Simulation summary

With PET-OMat-S (machine-learned potential), we obtain for tetragonal RbN2 (rubidium nitride) in I4/mmm, no. 139 (under biaxial strain of -1.5% in the (100) plane) an average volume per atom of 22.7 A^3/atom.
Calculations on rhombohedral Al2B3N5 in R3m, no. 160 with CHGNet 0.3.0 (machine-learned potential) yield an average volume per atom of 7.7 A^3/atom.
Calculations on rhombohedral ZnSiN2 in R3m, no. 160 (under biaxial strain of -3% in the (0001) plane) with optB88-vdW yield an average volume per atom of 10.3 A^3/atom.
With PET-MAD-S 1.6 (machine-learned potential), we obtain for monoclinic LiAg5Pb2 intermetallic in Pm, no. 6 an average volume per atom of 19.8 A^3/atom.
Calculations on rhombohedral In2GaAlO6 (indium gallium aluminum oxide) in R3, no. 146 with MACE-MPA-0+D3(BJ) (machine-learned potential) yield an average volume per atom of 10.8 A^3/atom.
Calculations on trigonal PbSiCSn in P3m1, no. 156 (at a pressure of 2 GPa) with DFT-LDA yield an average volume per atom of 18.6 A^3/atom.
With DFT (r2SCAN), we obtain for tetragonal InAlP2 (indium aluminum phosphide) in P-4m2, no. 115 ([001] axis strained uniaxially by +1%) an average volume per atom of 23.0 A^3/atom.
Calculations on tetragonal Rb5Cd2As3 (rubidium cadmium arsenide) in I4/mmm, no. 139 with DFT (r2SCAN) yield an average volume per atom of 33.1 A^3/atom.
Calculations on trigonal Ga3PAsSb in P3m1, no. 156 with DFT (PBEsol) yield an average volume per atom of 23.7 A^3/atom.
Calculations on rhombohedral In5PSb4 in R3m, no. 160 with PET-OMat-S (machine-learned potential) yield an average volume per atom of 34.5 A^3/atom.
With DFT (r2SCAN), we obtain for orthorhombic PbSnSe2 (lead tin selenide) in Pmm2, no. 25 an average volume per atom of 28.8 A^3/atom.
With DFT (PBE), we obtain for trigonal YGa5N6 (yttrium gallium nitride) in P3m1, no. 156 an average volume per atom of 12.8 A^3/atom.
Calculations on tetragonal Sr3HfSnO7 (strontium hafnium tin oxide) in I4mm, no. 107 with SevenNet-l3i5 (machine-learned potential) yield an average volume per atom of 14.9 A^3/atom.
With DFT (PBE), we obtain for rhombohedral Lu2GaAlO6 (lutetium gallium aluminum oxide) in R3, no. 146 an average volume per atom of 11.1 A^3/atom.
With PET-OMat-S (machine-learned potential), we obtain for orthorhombic TiW intermetallic in Cmmm, no. 65 an average volume per atom of 16.2 A^3/atom.
Calculations on monoclinic Pb2STe in C2/m, no. 12 with DFT (PBE) yield an average volume per atom of 37.6 A^3/atom.
Calculations on hexagonal Ge3Sn3N8 in P-6, no. 174 (under biaxial strain of -1.2% in the (0001) plane) with PET-MAD-S 1.6 (machine-learned potential) yield an average volume per atom of 14.0 A^3/atom.
Calculations on Ni in Fm-3m (+2.4% biaxial strain in the (111) plane) with CHGNet 0.3.0 (machine-learned potential) yield an average volume per atom of 11.0 A^3/atom. In the lab, unstrained Ni (Fm-3m) shows a volume of 10.94 Å³/atom (diffraction).
Calculations on monoclinic MgCo3O4 (magnesium cobalt oxide) in Pm, no. 6 with rigid-ion Morse (force field) yield an average volume per atom of 12.0 A^3/atom.
With AM05, we obtain for tetragonal B3AsSb2 in I-4m2, no. 119 an average volume per atom of 16.7 A^3/atom.
With DFT (PBE), we obtain for Li4Cl3Br in R-3m an average volume per atom of 18.1 A^3/atom.
With PET-OMAD-S (machine-learned potential), we obtain for trigonal Hg3SeTe2 in P-3m1, no. 164 an average volume per atom of 25.6 A^3/atom.
Calculations on rhombohedral Nb3VWC5 (niobium vanadium tungsten carbide) in R3m, no. 160 with DFT (r2SCAN) yield an average volume per atom of 10.6 A^3/atom.
With PET-OMat-S+D3(BJ) (machine-learned potential), we obtain for trigonal CdHgTe2 (cadmium mercury telluride) in P3m1, no. 156 (under biaxial strain of +2% in the (0001) plane) an average volume per atom of 35.8 A^3/atom.
Calculations on Si4GeSn3 in Cmm2 with GFN1-xTB (tight binding) yield an average volume per atom of 25.7 A^3/atom.
With DFT (PBEsol), we obtain for monoclinic Rb3CuO2 (rubidium copper oxide) in P2_1/c, no. 14 an average volume per atom of 23.2 A^3/atom. Experiment gives it a volume of 23.79 Å³/atom (diffraction).
Calculations on rhombohedral Zn2SnSiO6 in R3, no. 146 with DFT (PBEsol) yield an average volume per atom of 10.2 A^3/atom.
With PET-OMat-S (machine-learned potential), we obtain for GaAlAs2 in Pmc21 an average volume per atom of 23.7 A^3/atom.
Calculations on zinc-blende CuCl in F-43m (+4.5% uniaxial strain along [110]) with DFT (PBE) yield an average volume per atom of 20.1 A^3/atom. In experiments on unstrained CuCl (F-43m), the volume is 19.90 Å³/atom (diffraction).
Calculations on tetragonal ZnI2 (zinc iodide) in P4_2/nmc, no. 137 with r2SCAN+D3(BJ) yield an average volume per atom of 36.1 A^3/atom.
With Tersoff (force field), we obtain for wurtzite GaAs in P6_3mc, no. 186 (under biaxial strain of +0.75% in the (0001) plane) an average volume per atom of 22.8 A^3/atom. When unstrained GaAs (F-43m) is measured, the volume is 22.59 Å³/atom (diffraction).
Calculations on Pb2SnTe4 in Ama2 with DFT (PBE) yield an average volume per atom of 37.3 A^3/atom.